* Ti₄TaRh₃ [P4/mmm, No. 123], with the lattice vectors of Ti₄TaCu₃: DFT (r2SCAN) density of states N(E) averaged over approximately E_F ± 0.2 eV 0.964 states/eV per atom
* magnesium tantalate (MgTa₂O₆) [P4₂/mnm, No. 136], (001) in-plane biaxial strain of -1.5%: RS-DDH computed band-gap energy 4.99 eV; vs experiment: unstrained MgTa2O6 (P42/mnm): band gap = 4.28 eV (absorption edge in optical transmission)
* Cs₂Rb₂BeAsP [R3m, No. 160], (0001) in-plane biaxial strain of +2.25%: DFT (r2SCAN) volume per atom 41.4 A^3/atom
* Nb₈Au [I4/mmm, No. 139]: r2SCAN+SOC volume per atom 17.9 A^3/atom
* Mo4InC2As [P-6m2]: DFT (r2SCAN) volume per atom 14.1 A^3/atom
* Ti₄CrC₄ [I4/m, No. 87]: optB88-vdW+SOC density of states N(E) averaged over approximately E_F ± 0.2 eV 0.429 states/eV per atom, highest spin moment of any atom 2.028 μ_B, maximum absolute local orbital moment 0.018 μ_B
* BeCdSSe [R3m, No. 160]: DFT (r2SCAN) lowest optical phonon frequency at Γ (imaginary shown as negative) 77.27 1/cm, mean phonon thermal conductivity κ_ph at a temperature of 300 K 3.759 W/m·K, κ_ph(300 K) perpendicular to the c axis 3.259 W/m·K, lattice thermal conductivity (κ_xx + κ_yy + κ_zz)/3 at room temperature with one isotope per element 3.845 W/m·K
* BaIrNiZn [R3m, No. 160]: DFT (PBEsol) elastic constant C13 26.17 GPa, elastic constant C33 111.5 GPa, elastic constant C44 8.52 GPa, direction-averaged ω_p 3.243 eV, unscreened plasma energy in the basal plane 3.627 eV, bare c-axis plasma frequency ω_p,c 2.288 eV
* Ba₂HgIn [Fm3̄m, No. 225]: DFT (PBEsol) volume per atom 35.4 A^3/atom
* VWIrCu [Pmmm, No. 47]: DFT (PBEsol) volume per atom 13.4 A^3/atom
* SiO2 [C2], -2.4% biaxial strain in the (010) plane: hybrid DFT (HSE06) computed band-gap energy 7.59 eV; vs experiment: unstrained SiO2 (quartz, P3121): band gap = 9.0 eV (approximate)
* VSnO₄ [I4₁md, No. 109]: DFT (r2SCAN) calculated density 5.905 g cm⁻³, avg. NN distance r_NN 1.939 Å, lattice parameter a 6.512 Å, c-axis lattice parameter 6.197 Å, mean interatomic distance between tin and its 6 nearest neighbouring atoms 2.047 Å, mean interatomic distance between vanadium and its 6 nearest neighbouring atoms 1.952 Å